Computed values

monoclinic Sr3WSe6 in C2/m by r2SCAN -> cell volume per atom 29.3 Å³ per atom
BeMnO2 in I-42d, on the lattice of BeCdO2 by r2SCAN -> C44 91.65 GPa, maximum local spin moment 4.495 Bohr magnetons, polycrystalline Poisson's ratio ν (Hill average) 0.268, longitudinal sound velocity vl (polycrystalline) 7.141 km s⁻¹, vt (polycrystal) 4.018 km s⁻¹, elastic-constant Debye temperature TD 608.9 K
monoclinic Hg6S2Se3Te in Pm by PET-MAD-S 1.6 (machine-learned potential) (remark: without LO-TO splitting) -> highest-frequency Γ mode without LO–TO splitting 241 1/cm
MoCu2 in I4/mmm by PBEsol -> vt (polycrystal) 2.688 km s⁻¹, elastic-constant Debye temperature TD 385.8 K
triclinic C32H22Br2O2 in P-1 by HSE06+D3(BJ) -> calculated lowest direct bandgap 3.794 eV
hexagonal TiCuSi in P6_3/mmc by HSE12s -> electronic DOS in a window of about ±0.2 eV centered on the Fermi energy 0.293 states/eV per atom, GH 88.57 GPa, Hill-averaged Young's modulus 223.9 GPa, C11 294.5 GPa, C12 110.2 GPa, C13 98.75 GPa
rhombohedral Co2BiSbO6 in R-3 by PBEsol -> R(589 nm) 21.00 %, refractive index n (λ = 589 nm) 2.494, extinction coefficient k at 589 nm 0.647, refractive index n (λ = 193 nm) 1.631, extinction coefficient k at 193 nm 1.430
tetragonal Au4Pb in I4/mmm by v2-sregTM -> electronic DOS in a window of about ±0.2 eV centered on the Fermi energy 0.333 states/eV per atom
trigonal Cd6TeS5 in P31m by PBEsol -> electron effective mass m* 0.10 m₀
rhombohedral Cu3Se2 in R32 by HSE06 -> C33 86.04 GPa, C44 21.72 GPa, polycrystalline Poisson's ratio ν (Hill average) 0.352, longitudinal sound velocity vl (polycrystalline) 3.813 km s⁻¹, vt (polycrystal) 1.820 km s⁻¹, elastic-constant Debye temperature TD 236.4 K
monoclinic ordered GeSb2Se0.5Te3.5 in Pm by rev-vdW-DF2 -> formation energy from the elements -0.13 eV per atom
CH3N3O2Se in P-1, -0.8% biaxial strain in the (010) plane by PET-MAD-S 1.6+D3(BJ) (machine-learned potential) -> cell volume per atom 11.6 Å³ per atom
monoclinic HfTi2N3 in P2_1/m by r2SCAN -> bulk elastic modulus 277 GPa
monoclinic C2H6Hg2O6S2 in C2/c, pressurized to 1.5 GPa by r2SCAN+D3(BJ) -> cell parameter a 14.38 Å, lattice parameter b 8.177 Å, c-axis lattice parameter 8.712 Å, ρ 4.696 g/cm^3, nearest-neighbor distance averaged over all atoms 1.384 Å, shortest Hg nearest-neighbour distance 2.241 Å
monoclinic ordered Sc2Si0.5Ge0.5Te in P2/m by r2SCAN-L -> cell volume per atom 23.1 Å³ per atom
rhombohedral Zn3Hg4STe6 in R3m by PET-OMAD-S (machine-learned potential) -> formation energy from the elements -0.22 eV per atom
triclinic C18H18Cl2N2O2 in P-1, (010)-plane biaxial strain: -2% by B3PW91 -> calculated lowest direct bandgap 4.339 eV
orthorhombic HfCuGa2 in Cmcm by PET-MAD-S 1.6 (machine-learned potential) -> GH 50.41 GPa, Hill-averaged Young's modulus 132.9 GPa, polycrystalline Poisson's ratio ν (Hill average) 0.318, longitudinal sound velocity vl (polycrystalline) 4.329 km s⁻¹, vt (polycrystal) 2.235 km s⁻¹, elastic-constant Debye temperature TD 297.6 K
trigonal CdPb3Zn4Se8 in P3m1 by CAM-B3LYP+SOC -> calculated bandgap energy 2.50 eV
rhombohedral Cd2AuZn3 in R-3m by SevenNet-l3i5 (machine-learned potential) -> cell volume per atom 17.9 Å³ per atom
monoclinic Hf2N2O in C2/m by r2SCAN -> average distance from the Hf site to its first coordination shell 2.225 Å
trigonal AgGaS2 in P3m1 by r2SCAN+rVV10 -> cell volume per atom 18.6 Å³ per atom; vs measured: AgGaS2 (I-42d): volume = 21.15 Å³/atom (diffraction)
tetragonal CsNa2AgO2 in I4/mmm by r2SCANh -> cell volume per atom 18.9 Å³ per atom
orthorhombic SrAg3 in Pmmn by optB88-vdW (remark: doubtful: it includes the strain energy of another functional's geometry) -> formation energy from the elements -0.24 eV per atom
monoclinic Li5AgS4 in C2/m by TM (remark: doubtful: it includes the strain energy of another functional's geometry) -> formation energy from the elements -0.93 eV per atom
orthorhombic Ca2VO3 in Immm by LDA -> maximum local spin moment 2.422 Bohr magnetons
PrSCl in P4/nmm, +1.2% shear strain between [110] and [001] by r2SCAN -> maximum local spin moment 1.870 Bohr magnetons, shear stress τ 0.387 GPa
trigonal Co5Pd4Ni in P3m1, uniaxially strained by -1% along [1-100] by PBEsol -> cell volume per atom 12.2 Å³ per atom
Pb6S5Se in C2/m, +1.6% uniaxial strain along [100], other dimensions held by HSE06 -> nearest-neighbor distance averaged over all atoms 2.989 Å, shortest Se nearest-neighbour distance 3.055 Å, largest Se–ligand distance in the first coordination shell 3.089 Å
GePS in C2/m by rev-vdW-DF2 -> electronic DOS in a window of about ±0.2 eV centered on the Fermi energy 0.301 states/eV per atom
monoclinic C2H6Zn in P2_1/c by r2SCAN+D3(BJ) -> hole effective mass (harmonic mean over directions) 1.769 m₀
melonite (NiTe2) by rVV10 -> calculated bandgap energy 0.00 eV; vs measured: band gap = 0 eV (a metal, no gap)